Compound; Space group; System; Theory; Remark; Result; measured
C16 Zr2Ni; I4/mcm; +2.25% uniaxial strain along [110]; hybrid DFT (HSE06); -; volume 18.3 Å³ per atom; unstrained Zr2Ni (I4/mcm): volume 18.32 Å³/atom (diffraction)
orthorhombic Mn3Co4Ru2Bi3; Imm2; -; PBEsol+DMFT; -; "largest lasting moment of a d shell in the paramagnet 3.713 μB; largest instantaneous moment of a d shell 3.829 μB"; -
rhombohedral ScAsO3; R3m; -; TM; -; calculated smallest direct gap 4.356 eV; -
rhombohedral Ta2WB6; R-3m; -; N12; -; formation energy -0.64 eV per atom; -
orthorhombic Mn2FeCoNi8; Fmmm; -; PBEsol+DMFT; not the ground state; "largest lasting moment of a d shell in the paramagnet 3.347 μB; largest instantaneous moment of a d shell 3.551 μB"; -
orthorhombic Ti3LiAl2; Cmmm; -; DFT (r2SCAN); -; formation energy -0.16 eV per atom; -
Al3NP2; C222; -; PET-OMAD-S+D3(BJ) (machine-learned potential); -; formation energy -0.68 eV per atom; -
rhombohedral Cd3HgTe4; R3m; +1.5% strain applied along the [1-100] axis; DFT (PBEsol); -; "energy relative to the unstrained cell 0.966 meV/atom; uniaxial stress, positive in tension 0.610 GPa"; -
tetragonal Mg4SeTe3; I-42m; -; GW (G₀W₀@PBE); -; calculated band gap 3.52 eV; -
Heusler NbCo2Sn; -; -; HISS; -; net magnetic moment 0.75 μB per atom; saturation moment per atom 0.172 μB
TiNbWAl; P4mm; at 7.5 GPa; hybrid DFT (HSE06); -; "density of states within about 0.2 eV of the Fermi level 0.363 states/eV per atom; mean Fermi velocity 3.171 10⁵ m/s"; -
TaRu2RhAl2; P4mm; -; DFT (r2SCAN); -; calculated band gap 0.00 eV; -
hexagonal Y3AuAl3Ge2; P-62m; -; r2SCAN+SOC; -; volume 20.2 Å³ per atom; -
SrO; P63/mmc; started as wurtzite; rigid-ion Morse (force field); -; volume 21.0 Å³ per atom; SrO (Fm-3m): volume 17.19 Å³/atom (298 K, diffraction)
MgHg3ZnTe5; R3m; at 3 GPa; HISS; -; calculated band gap 1.10 eV; -
tetragonal NbCu3; P4/mmm; -; PET-OMAD-S (machine-learned potential); -; formation energy 0.06 eV per atom; -